Within DFT-r2SCAN, Li4Na2HgPb (space group P4/mmm) (remark: doubtful: the cell and its end members may not have kept one structure) is found to have a ΔH_mix relative to Li2NaPb (Fm-3m) and Li2NaHg (Fm-3m) of -4.518 meV atom⁻¹.

Within DFT-r2SCAN, a substitutional Cu impurity at the Pt site in pyrite-type PtSb2 (space group Pa-3) (1/8 substitution) is found to have an energy of substitution of 2.19 eV.

Within HSE06@PBE, a (0001)-oriented surface of beta-N4Si3 (space group P63/m) (4.4 Å thick) is found to have a calculated VBM–CBM gap of 2.55 eV. Experimentally, bulk N4Si3 (γ, spinel, Fd-3m) has a band gap of 5.05 eV.

Within MACE-MPA-0 (machine-learned potential), a (1 0 0)-oriented surface of AgIn4Ni (space group I422) (6.7 Å thick) is found to have an E_surf of 0.46 J/m2.

Within DFT-PBEsol, the (010) surface of TaNb2C3 (space group Immm) (4.4 Å film) is found to have an E_surf of 1.89 J/m2.

Within DFT-PBEsol, Li2TaNbO6 (space group R3) is found to have a mean atomic volume of 10.5 Å3/atom.

Within DFT-PBE, Fe2Ni3 (space group Immm) is found to have a density of states within about 0.2 eV of the Fermi energy of 0.870 states/eV per atom, a spin polarization near E_F of -62.93 % and a maximum local spin moment of 2.683 μB.

Within HSE06@PBE, the (010) surface of Be3Zn3S4Se2 (space group Cm) (11.2 Å film) is found to have an E_vac − E_CBM of 2.96 eV.

A (1 1 0)-oriented surface of rock-salt SSc (10.9 Å thick) was studied in BLYP, where its E_surf equals 0.76 J/m2.

Within DFT-PBEsol, AlAsGaN (space group P3m1) is found to have a length of lattice vector a of 3.541 angstrom and a length of lattice vector c of 11.99 angstrom.

The (110) surface of ZrGeSi (space group F222) (4.4 Å film) was studied in DFT-PBEsol, where its density of states within about 0.4 eV of the Fermi energy equals 0.628 states/eV per atom.

3C-CSi was studied in PBE0@PBE, where its calculated VBM–CBM gap equals 2.86 eV. As measured, CSi (F-43m) has a band gap of 2.3 eV.

Within DFT-PBE, a (1 1 1)-oriented surface of α-AuTi3 (7.0 Å thick) is found to have a density of states within about 0.2 eV of the Fermi energy of 1.602 states/eV per atom.

Within r²SCAN+rVV10, a freestanding sheet of 1T-Te2V (space group P-3m1) (2-layer) is found to have a net spin moment of 0.45 μB per atom.

Within DFT (LDA), the (001) surface of TiPtSi (space group Pnma) (11.0 Å film) is found to have an E_vac − E_F of 4.22 eV.

A substitutional Sn impurity at the Si site (site 2 of 2) in Si4TaTi3 (space group Pmmm) (x_Sn = 12.5%) was studied in LAK, where its density of states within about 0.4 eV of the Fermi energy equals 0.518 states/eV per atom.

A (1 1 0)-oriented surface of Cd3S2Se (space group Cmc21) (6.3 Å thick) was studied in DFT (LDA), where its calculated VBM–CBM gap equals 1.84 eV.

A (1 0 0)-oriented surface of Ge2NiPd2Ru (space group P4/nmm) (7.3 Å thick) was studied in DFT-PBEsol, where its mean nearest-neighbour distance equals 2.437 angstrom, its z_max − z_min of the slab's atomic positions equals 5.921 angstrom and its shortest interatomic distance equals 2.342 angstrom.

Within DFT-r2SCAN, a neutral Mo vacancy (next to 4 Ir and 8 Mo) in Mo6IrCu (space group P4/mmm) (32-atom cell) is found to have a density of states within about 0.4 eV of the Fermi energy of 0.797 states/eV per atom.

A (1 1 1)-oriented surface of L12 Fe3Pd (4.3 Å thick) was studied in DFT-PBE (remark: doubtful), where its mean nearest-neighbour distance equals 2.567 angstrom, its z_max − z_min of the slab's atomic positions equals 2.228 angstrom and its shortest interatomic distance equals 2.542 angstrom.

A (11-20)-oriented surface of CdHgSe3Zn (space group P3m1) (4.2 Å thick) was studied in PW91, where its E_vac − E_CBM equals 3.93 eV.

S16Si4SnTi3 (space group I-4m2) was studied in PET-MAD-S 1.6+D3(BJ) (machine-learned potential), where its formation energy equals -0.92 eV/atom.

Within DFT-PBE, CdZn3O4 (space group Pm) is found to have a directionally averaged hole effective mass (harmonic mean) of 0.267 m₀.

Within DFT (LDA), a (1 1 0)-oriented surface of Al2N3Y (space group Cmc21) (10.0 Å thick) is found to have a VBM depth below vacuum of 4.04 eV.